Calculated properties

compound & space group & case & experiment & functional & V/N [Å3/atom] \\
\hline
tetragonal TaTi2O3 & P4/mmm & - & - & DFT-r2SCAN & 11.6 \\
cubic GaTaMn2 & Fm-3m & - & - & DFT-r2SCAN & 14.6 \\
trigonal Ru2CuO6 & P321 & - & - & DFT-r2SCAN & 10.0 \\
hexagonal Pt4Re3 & P63/m & - & - & DFT-r2SCAN & 14.9 \\
CsPb26Se26F & R3m & - & - & HSEsol & 28.4 \\
tetragonal Pt4Ir2OsNi2Co & P4mm & - & - & DFT-r2SCAN & 13.7 \\
orthorhombic MnMg2LiN4 & Pmn21 & no spin & - & r2SCANh & 11.6 \\
LiF & Fm-3m & - & volume = 8.17 Å³/atom (diffraction) & r2SCAN+rVV10 & 7.8 \\
tetragonal Al2Ru4CsAs2 & P4/mmm & - & - & DFT-r2SCAN & 19.6 \\
cubic V2CeO7 & Pa-3 & - & - & r2SCAN+U & 19.9 \\
Li2Pd4GeSi & P4/mmm & - & - & r2SCAN+rVV10 & 13.2 \\
monoclinic Ga15CuAs15At & Cm & - & - & r2SCANh & 23.1 \\
Pb8Tb18ZnI18 & P-3m1 & - & - & r2SCAN+rVV10 & 35.1 \\
trigonal Sn3AlCa4NaTe4O24 & P312 & - & - & r2SCAN+rVV10 & 12.9 \\
triclinic B25C6N25 & P1 & - & - & DFT-HSE06 & 10.9 \\
monoclinic Mo8IrSc7O32 & C2/m & - & - & r2SCAN+U & 11.5 \\